Calculated properties

## AlMoB MAB phase [#63]
DFT-r2SCAN results
magnetic moment: 0.0 μB per atom

## zirconium copper phosphide (Zr<sub>6</sub>Cu<sub>3</sub>P<sub>8</sub>) [#187]
DFT-r2SCAN results
magnetic moment: 0.0 μB per atom

## barium niobium oxide (BaNb<sub>2</sub>O<sub>6</sub>) [#51]
derived from a search for surface states (r²SCAN) results
remark: may differ on a face or cut of like energy; the crystal distorts in a learned potential
share of the crystal's semilocal gap that the face keeps: 100 %

## rubidium magnesium molybdenum oxide (Rb<sub>2</sub>Mg<sub>7</sub>Mo<sub>12</sub>O<sub>32</sub>) [#164]
DFT-r2SCAN results
volume: 12 Å³ per atom

## strontium zirconium titanium nitride (Sr<sub>2</sub>ZrTiN<sub>4</sub>) [#99]
DFT-r2SCAN results
shear modulus: 52 GPa
Young's modulus: 137 GPa

## vacancy-ordered double perovskite PtCs<sub>2</sub>I<sub>6</sub>
HSE06 with spin-orbit coupling results
excess of the least direct gap over the band gap by HSE06 with spin-orbit coupling: 0.16 eV
narrowing of HSE06's band gap by spin-orbit coupling: 0.12 eV

## lead magnesium titanium oxide (PbMg<sub>3</sub>Ti<sub>4</sub>O<sub>12</sub>) [#204], (211) surface plane
DFT-r2SCAN results
surface energy: 1.1 J/m²

## La2CoSnO6 [P21/c]
r²SCAN+U results
magnetic moment: 0.0 μB per atom

## scandium indium oxide (ScIn<sub>7</sub>O<sub>12</sub>) [#148]
the study of doping limits (r²SCAN, against HSE06's band edges) results
p-type doping limit above the valence-band top: 0.94 eV
n-type doping limit below the conduction-band bottom: -1.69 eV

## Mo2O5 [C2/m]
r²SCAN+U results
magnetic moment: 0.0 μB per atom

## ordered Hf<sub>0.5</sub>Ti<sub>0.5</sub>O<sub>2</sub> [#51], ion: O, by: vacancy, directions: 1
r²SCAN+U (on a learned potential's structures, which DFT didn't relax again where its forces were small, with any size correction from that potential's own relaxations) results
migration barrier for O by vacancies along the easiest path: 0.24 eV

## SrCa2PSI [P3m1]
r²SCANh results
formation energy: -1.9 eV per atom

## intermetallic Lu<sub>2</sub>AgGa [#225], (110) surface plane
DFT-r2SCAN results
surface energy: 1.2 J/m²

## MgPtO<sub>4</sub>H<sub>2</sub> [#14]
DFT-r2SCAN results
volume: 8 Å³ per atom

## titanium tantalum iridium oxide (Ti<sub>3</sub>Ta<sub>2</sub>Ir<sub>3</sub>O) [#193], (10-10) surface plane
DFT-PBEsol results
surface energy: 2.3 J/m²

## calcium aluminum vanadium oxide (Ca<sub>5</sub>Al<sub>6</sub>V<sub>4</sub>O<sub>24</sub>) [#5], (22-1) surface plane
DFT-r2SCAN results
surface energy: 0.8 J/m²

## InOHS [#36]
HSE06+D3 results
calculated band gap: 1.9 eV

## CrMnBaCsN<sub>4</sub> [#57]
DFT-r2SCAN results
volume: 17 Å³ per atom

## lithium hafnium oxide (Li<sub>8</sub>HfO<sub>6</sub>) [#185], (10-10) surface plane
DFT-r2SCAN results
surface energy: 0.7 J/m²

## cesium rubidium thallium telluride (CsRbTl<sub>2</sub>Te<sub>4</sub>) [#97]
r²SCAN+rVV10 results
shear modulus: 11 GPa
Young's modulus: 27 GPa

## NbTeSI<sub>2</sub> [#2]
r²SCAN+rVV10 results
volume: 31 Å³ per atom

## NiRuGa2 [Fm-3m]
DFT-r2SCAN results
formation energy: -0.3 eV per atom

## Cu2In2Se3S [C2], interstitial H
a hydrogen-like model (on r²SCAN's band mass) results
remark: a hydrogen-like estimate
defect's donor level, below the conduction-band bottom: 0.01 eV
defect's deepest level, from the nearer band edge: 0.01 eV

## Ni9Sb8 [P-6m2]
DFT-r2SCAN results
magnetic moment: 0.0 μB per atom

## Ba4Zr4Al14Te [P4/mmm]
DFT-r2SCAN results
volume: 25 Å³ per atom

## LiBiO<sub>4</sub>H<sub>2</sub> [#15]
r²SCAN+D4 results
density: 5.55 g/cm³

## delafossite FeAgO<sub>2</sub> [#166]
DFT-r2SCAN results
volume: 12 Å³ per atom
observed: volume 12.39 Å³/atom (diffraction)

## ordered NiSb<sub>0.5</sub>As<sub>0.5</sub> [#59]
DFT-r2SCAN results
volume: 16 Å³ per atom

## lithium magnesium telluride (Li<sub>2</sub>Mg<sub>2</sub>Te<sub>3</sub>) [#63]
DFT-r2SCAN results
density: 3.40 g/cm³
energy above competing phases: 83 meV/atom
cohesive energy: 2.95 eV/atom

## triclinic NaMnW2O8 [P-1]
DFT-r2SCAN results
largest atomic moment: 3.21 μB
magnetisation: 0.00 T
lead of parallel spins over the best other order: -13 meV per magnetic atom

## La<sub>17</sub>Cu<sub>6</sub>CmO<sub>36</sub> [#12]
r²SCAN+U results
remark: the magnetic order is undecided
largest atomic moment: 6.42 μB
magnetisation: 0.09 T
lead of parallel spins over the best other order: 0.0 meV per magnetic atom

## Bi4Ru6O19 [P1]
DFT-HSE06 results
calculated least direct gap: 0.92 eV